AmO2 (Fm-3m), (001) plane strained biaxially by +0.75% by DFT-PBEsol -> net magnetization 1.67 μB/atom
FePdS2 (P-6m2), at p = 16 GPa by DFT-HSE06 (remark: doubtful) -> net magnetization 0.69 μB/atom
CoPd2Ni6 (C2/m) by MS-B86bl -> net magnetization 0.77 μB/atom
VPt2Al4 (R-3m) by DFT-r2SCAN (remark: not the ground state) -> net magnetization 0.00 μB/atom
U2NBiTe2 (P-4m2) by SOGGA -> net magnetization 0.79 μB/atom
L10 NiFe (P4/mmm), sheared by +2.25% between the [001] and [110] axes by DFT-PBEsol -> net magnetization 1.57 μB/atom [lab value: unstrained NiFe (alloy, Fm-3m): saturation moment per atom 1.64 μB (magnetic induction)]
MnFe4Pd2Ni (P4/mmm) by TPSS -> net magnetization 2.01 μB/atom
Hf2Co6B (Fm-3m), (001) plane strained biaxially by -0.75% by DFT-PBEsol -> net magnetization 0.19 μB/atom
Nb6CoPt (Pm-3) by DFT-PBEsol -> net magnetization 0.06 μB/atom
MnSe2 (P-3m1) by DFT-HSE06 -> net magnetization 1.00 μB/atom [lab value: MnSe2 (P-3m1): saturation moment per atom 1.3 μB (monolayer, film, approximate, MBE-grown on GaSe-seeded GaAs)]
Ni3In (P63/mmc) by DFT (LDA) -> net magnetization 0.09 μB/atom
ReNCl (P4/nmm) by DFT-r2SCAN -> net magnetization 0.33 μB/atom
Mn6SiGeC2 (I-42m) by DFT-PBEsol (remark: doubtful) -> net magnetization 0.17 μB/atom
TiAg (Pm-3m), at the lattice parameters of TiRu by DFT-HSE06 (remark: doubtful) -> net magnetization 0.54 μB/atom
Ti6IrCo (I4/mmm), +6.75% shear strain between [110] and [001] by GAM -> net magnetization 0.09 μB/atom
CuCrO2 (P63/mmc) by DFT-r2SCAN -> net magnetization 0.75 μB/atom